First-principles data

* HgZnSn2Bi4 (I-4): rev-vdW-DF2 near-Fermi-level density of states (DOS, window half-width ≈ 0.2 eV) 0.152 states/eV per atom
* TaCo2Al (Fm-3m), uniaxial [110] strain of -0.75%: mBEEF near-Fermi-level density of states (DOS, window half-width ≈ 0.2 eV) 0.204 states/eV per atom, average band velocity magnitude at EF 4.947 10⁵ m/s, spin polarization near the Fermi level 100 %, largest atomic spin magnetic moment 1.146 Bohr magnetons, strain energy per atom 0.733 meV per atom, uniaxial stress (+ tensile, − compressive) -2.393 GPa [experiment: unstrained TaCo2Al (Fm-3m): ordered moment = 0.75 μB (for Co)]
* Ti4C2GeZn (P-6m2), lattice fixed to that of Ti4C2GeSn: r2SCAN near-Fermi-level density of states (DOS, window half-width ≈ 0.2 eV) 0.442 states/eV per atom
* Mo2S2SeTe (P3m1): r2SCAN+rVV10 near-Fermi-level density of states (DOS, window half-width ≈ 0.2 eV) 0.333 states/eV per atom
* SrMgCu2Hg2 (P-3m1): r2SCAN near-Fermi-level density of states (DOS, window half-width ≈ 0.2 eV) 0.401 states/eV per atom
* In2S (diindium sulfide) (P-3m1): WC near-Fermi-level density of states (DOS, window half-width ≈ 0.2 eV) 0.299 states/eV per atom, average band velocity magnitude at EF 7.946 10⁵ m/s
* TiTaSi2 (Immm): OFR2 near-Fermi-level density of states (DOS, window half-width ≈ 0.2 eV) 0.441 states/eV per atom, average band velocity magnitude at EF 5.770 10⁵ m/s
* TiCu3 (Pmmn), uniaxial [010] strain of -2%: AM05 near-Fermi-level density of states (DOS, window half-width ≈ 0.2 eV) 0.676 states/eV per atom
* TiNbAlN (P-6m2): MS-B86bl near-Fermi-level density of states (DOS, window half-width ≈ 0.2 eV) 0.442 states/eV per atom
* AgZn2Al (Pmmn), lattice fixed to that of CuZn2Al: PBEsol near-Fermi-level density of states (DOS, window half-width ≈ 0.2 eV) 0.186 states/eV per atom
* Al4N3Sb (Pmm2), lattice fixed to that of Al4N3As: HSE06 near-Fermi-level density of states (DOS, window half-width ≈ 0.2 eV) 0.101 states/eV per atom
* VNi2Ga (P4/mmm): HISS near-Fermi-level density of states (DOS, window half-width ≈ 0.2 eV) 0.620 states/eV per atom, average band velocity magnitude at EF 3.975 10⁵ m/s
* Ti2SnN (R-3m): PBEsol near-Fermi-level density of states (DOS, window half-width ≈ 0.2 eV) 0.706 states/eV per atom, average band velocity magnitude at EF 3.819 10⁵ m/s
* W5Au (Cmmm): HSE06 near-Fermi-level density of states (DOS, window half-width ≈ 0.2 eV) 0.344 states/eV per atom
* Pb5Si2C (P3m1): r2SCAN (remark: doubtful) near-Fermi-level density of states (DOS, window half-width ≈ 0.2 eV) 0.326 states/eV per atom
* TiNi3 (Pm-3m), lattice fixed to that of TiIr3: LDA (remark: doubtful: the average over energy may be far from the value at the Fermi level itself, and can even change the other way) near-Fermi-level density of states (DOS, window half-width ≈ 0.2 eV) 0.971 states/eV per atom, average band velocity magnitude at EF 1.221 10⁵ m/s
* IrRh (Pmmn): HSE06 near-Fermi-level density of states (DOS, window half-width ≈ 0.2 eV) 0.819 states/eV per atom
* SrAuCuSi2 (I-4m2), uniaxial [001] strain of -1.6%: HSE06 near-Fermi-level density of states (DOS, window half-width ≈ 0.2 eV) 0.268 states/eV per atom, strain energy per atom 1.709 meV per atom, uniaxial stress (+ tensile, − compressive) -1.999 GPa
* Tl2Ga2AlAs5 (R3m): r2SCAN near-Fermi-level density of states (DOS, window half-width ≈ 0.2 eV) 0.026 states/eV per atom
* L12 VRh3, +2.4% strain along the [001] axis, no transverse cell relaxation: MS1 near-Fermi-level density of states (DOS, window half-width ≈ 0.2 eV) 0.503 states/eV per atom, average band velocity magnitude at EF 5.106 10⁵ m/s, strain energy per atom 10.94 meV per atom, uniaxial stress (+ tensile, − compressive) 10.69 GPa
* InSb2 (P-3m1): PBEsol+D3 near-Fermi-level density of states (DOS, window half-width ≈ 0.2 eV) 0.534 states/eV per atom, average band velocity magnitude at EF 10.14 10⁵ m/s
* SrO4 (strontium superoxide) (P2/m): r2SCAN+D3(BJ) near-Fermi-level density of states (DOS, window half-width ≈ 0.2 eV) 1.217 states/eV per atom
* BaPdGe3 (I4mm), at 0.5 GPa: LDA near-Fermi-level density of states (DOS, window half-width ≈ 0.2 eV) 0.365 states/eV per atom
* Fe3Cu4Ga (P4/mmm), lattice fixed to that of Fe3Co4Ga: HISS near-Fermi-level density of states (DOS, window half-width ≈ 0.2 eV) 0.251 states/eV per atom, spin polarization near the Fermi level -24.97 %, largest atomic spin magnetic moment 3.419 Bohr magnetons